First-principles data

When Be5S4Te (space group I-4m2) is calculated with PBE, the average electron effective mass is 0.41 m_e.

We ran PBE on orthorhombic PdCuSn8 (space group C222, orthorhombic) and found that its heat of formation is -0.1 eV/atom.

When rhombohedral In2CTe (space group R3m, rhombohedral) (+1% isotropic strain within the (0001) plane) is calculated with PBE, the ε_zz (z normal to the (0001) plane) is -0.497 %.

We ran r²SCAN on rhombohedral SnGe3Te4 (space group R-3m, rhombohedral) (+1.6% isotropic strain within the (10-10) plane) and found that its calculated band gap E_g is 0.0 eV.

We ran PBE on tetragonal K5Cl4I (space group P4/mmm, tetragonal) and found that its average electron effective mass is 0.44 m_e.

We ran PBE on TiRuO3 (space group R-3) and found that its total-energy difference E − E_R3c is 126.9 meV atom⁻¹.

We ran PBEsol on tetragonal TlGaTe2 (space group I4/mcm, tetragonal) ([001] axis strained uniaxially by -3%) and found that its atomic volume is 29 Å3/atom. In experiments on unstrained TlGaTe2 (I4/mcm), the volume is 30.48 Å³/atom (diffraction).

When rhombohedral MnNiTi2O6 (space group R3, rhombohedral) is calculated with PBEsol (remark: not the ground state), the largest local spin magnetic moment μ_spin is 4.198 μ_B.

We ran r²SCAN on a sheet of ReSSe (on the lattice of VSSe) and found that its density of states within about 0.2 eV of the Fermi energy is 0.343 states/eV per atom.

When rhombohedral Ge2Bi2Te5 (space group R3m, rhombohedral) is calculated with rev-vdW-DF2 (remark: doubtful: the gap is so narrow that the bands may be inverted), the average electron effective mass is 0.19 m_e.

We ran PBE on tetragonal PtCu2 (space group I4/mmm, tetragonal) (remark: doubtful: it includes the strain energy of another functional's geometry) and found that its heat of formation is -0.1 eV/atom.

We ran PBEsol on rhombohedral LiWO2 (space group R-3m, rhombohedral) and found that its calculated band gap E_g is 0.0 eV.

We ran SevenNet-l3i5+D3(BJ) (machine-learned potential) on rhombohedral Li2GaAlGe2 (space group R3m, rhombohedral) (strained +5.4% in shear between [11-20] and [0001]) and found that its lowest ω_opt(Γ) (< 0 if imaginary) is 70.20 1/cm.

When tetragonal CrNbO4 (space group I-4m2, tetragonal) is calculated with TPSS (remark: doubtful: it includes the strain energy of another functional's geometry), the heat of formation is -2.2 eV/atom.

When HfPtSi2 (space group Pmmm) is calculated with PET-MAD-S 1.6 (machine-learned potential) (remark: doubtful), the heat of formation is -0.6 eV/atom.

When monoclinic InTaAs2Cl2 (space group Pm, monoclinic) is calculated with PBE+D3(BJ) (remark: without LO-TO splitting), the highest phonon wavenumber at q = 0 (without LO–TO splitting) is 249 1/cm.